Simulation summary

BaSr2Pt3 in Cmcm, (010) facet
functional: r2SCAN+rVV10
surface energy σ: 0.5 J m⁻²

PaOs3 in Pm-3m, (221) facet, alternate slab termination
functional: DFT (PBE)
surface energy σ: 2.3 J m⁻²

YNiIn2 in Cmcm
functional: DFT (r2SCAN)
mean atomic volume: 21 Å3/atom
experimental value: volume 20.52 Å³/atom (diffraction)

Re4Ga3Si5 in P4mm
functional: DFT (r2SCAN)
mean atomic volume: 13 Å3/atom

ZnP2H2 in P1
functional: DFT (r2SCAN)
mean atomic volume: 15 Å3/atom

ThSi2N2 in P-3m1, (01-11) facet
functional: DFT (r2SCAN)
surface energy σ: 1.2 J m⁻²

ZnS3 in P-421m
functional: DFT (r2SCAN)
mean atomic volume: 26 Å3/atom

AcPd2Pb in Fm-3m, (110) facet
functional: r2SCAN+rVV10
surface energy σ: 0.7 J m⁻²

Rb2GeTeO6 in P-31c
functional: hybrid DFT (HSE06)
calculated minimum direct energy gap: 4.66 eV

KNaGdNbO5 in P4/nmm
functional: DFT (r2SCAN)
enthalpy of formation: -2.9 eV atom⁻¹

K2CdO2 in Pbcn
functional: DFT (r2SCAN)
mean atomic volume: 19 Å3/atom
experimental value: volume 19.20 Å³/atom (diffraction)

TiRh2Cu in P4/mmm, (111) surface
functional: DFT (r2SCAN)
surface energy σ: 2.2 J m⁻²

NaPd3H in Pm-3m
functional: r2SCAN+rVV10
total magnetic moment per atom: 0.0 μ_B/atom

SnS, doped with 10^20.7 cm⁻³ Na, grown at 700 °C with anion share 1
functional: our DFT code (r2SCAN)
log10 of the p-type carrier density in 1/cm³: 20.71
E_A − E_V: 0.00141 eV
dopant supersaturation: -0.0204 eV

Rb2RaH4 in I-42d
functional: r2SCAN+rVV10
total magnetic moment per atom: 0.0 μ_B/atom

Th3Pd5-type Y3Si5
functional: DFT (r2SCAN)
ρ_calc: 4.26 g/cc
energy above the lowest-energy combination of other phases: 19 meV atom⁻¹
energy of cohesion: 5.17 eV atom⁻¹
electronic DOS g(E_F): 0.33 per eV per atom

AuBe5-type UNi5
functional: DFT (r2SCAN)
ρ_calc: 11.71 g/cc
energy above the lowest-energy combination of other phases: 6 meV atom⁻¹
energy of cohesion: 5.00 eV atom⁻¹
electronic DOS g(E_F): 0.60 per eV per atom
experimental value: density 11.31 g/cm³ (face-centered cubic)

CsPt2AuS4 in Cmmm
functional: r2SCAN+rVV10
ρ_calc: 6.35 g/cc
energy above the lowest-energy combination of other phases: 133 meV atom⁻¹
energy of cohesion: 4.16 eV atom⁻¹

tungsten ditelluride in P63/mmc, (0001) facet
functional: HSE06, with the vacuum from r2SCAN+rVV10
E_vac − E_VBM (HSE06): 4.70 eV
HSE06 electron affinity of the most stable surface: 3.72 eV

HfO2: polar orthorhombic HfO2 with 1 O, 1 Y and 2 H added, and 1 Hf removed, in charge state +1, structure d3e246
functional: DFT (r2SCAN)
E − E_start: -0.34 eV

LaBN2 in Cmc21
functional: r2SCAN+rVV10
total magnetic moment per atom: 0.0 μ_B/atom

CsBiCo2O6 in R-3
functional: DFT (r2SCAN)
enthalpy of formation: -1.3 eV atom⁻¹

GaP grown at 900 °C (anion share 0.5) with Be at a doping level of 10^19.3 cm⁻³
functional: VASP (PBEsol with hybrid band edges)
log10 of the p-type carrier density in 1/cm³: 19.13
E_A − E_V: 0.0392 eV
base-10 logarithm of the equilibrium solubility in cm⁻³: 19.65
dopant supersaturation: -0.0691 eV

NdSmNi4Si4 in P4/mmm
functional: DFT (r2SCAN)
ρ_calc: 6.90 g/cc
energy above the lowest-energy combination of other phases: 0 meV atom⁻¹
electronic DOS g(E_F): 0.57 per eV per atom